Computed values

1. Ag3SbO4 (R3c, No. 161): MACE-MPA-0 (machine-learned potential) (remark: doubtful; without LO-TO splitting) highest zone-center phonon 600 cm⁻¹
2. K2NaLiTeSe (I2_12_12_1, No. 24): DFT (PBEsol) (remark: without LO-TO splitting) highest zone-center phonon 290 cm⁻¹
3. Ba2HfZrO6 (Fm-3m), -2% biaxial strain in the (001) plane: DFT (PBEsol) (remark: without LO-TO splitting) highest zone-center phonon 860 cm⁻¹
4. WSnS2Se2 (P-6m2, No. 187): HSE06+D3(BJ) (remark: without LO-TO splitting) highest zone-center phonon 417 cm⁻¹
5. intermetallic V6IrGa (Pm-3, No. 200): HSE06 hybrid DFT (remark: without LO-TO splitting) highest zone-center phonon 324 cm⁻¹
6. L12 VPd3, +2.4% biaxial strain in the (111) plane, other dimensions held: DFT (PBEsol) (remark: not the ground state; without LO-TO splitting) highest zone-center phonon 205 cm⁻¹
7. NaLuAs2O6 (R3, No. 146): DFT (PBEsol) (remark: without LO-TO splitting) highest zone-center phonon 751 cm⁻¹
8. intermetallic RuAl2 (I4/mmm, No. 139), -2.25% uniaxial strain along [110]: MACE-MPA-0 (machine-learned potential) (remark: without LO-TO splitting) highest zone-center phonon 425 cm⁻¹
9. Zr2Ir (I4/mcm), +1.5% shear strain between [100] and [001]: PET-OMat-S (machine-learned potential) (remark: without LO-TO splitting) highest zone-center phonon 193 cm⁻¹
10. intermetallic V2WTi (Fm-3m, No. 225), at 3 GPa: DFT (PBEsol) (remark: without LO-TO splitting) highest zone-center phonon 264 cm⁻¹
11. matlockite-type BaFCl, +3.6% shear strain between [001] and [110]: HSE12s (remark: without LO-TO splitting) highest zone-center phonon 285 cm⁻¹
12. strontium rhodium phosphide (SrRh2P2) (P3_221, No. 154): PET-MAD-S 1.6 (machine-learned potential) (remark: without LO-TO splitting) highest zone-center phonon 444 cm⁻¹
13. chalcopyrite AgInTe2, -2.4% biaxial strain in the (100) plane: DFT (PBEsol) (remark: without LO-TO splitting) highest zone-center phonon 170 cm⁻¹; vs lab value: unstrained AgInTe2 (I-42d): highest zone-centre phonon 168 cm⁻¹ (far-infrared reflectivity)
14. scandium aluminum oxide (ScAl3O6) (P-6m2, No. 187): DFT (PBEsol) (remark: without LO-TO splitting) highest zone-center phonon 881 cm⁻¹
15. W3HfSe4Te4 (Pmm2, No. 25): r2SCAN+rVV10 (remark: without LO-TO splitting) highest zone-center phonon 263 cm⁻¹
16. strontium lead sulfide (Sr3PbS4) (P4/mmm, No. 123): DFT (PBEsol) (remark: without LO-TO splitting) highest zone-center phonon 240 cm⁻¹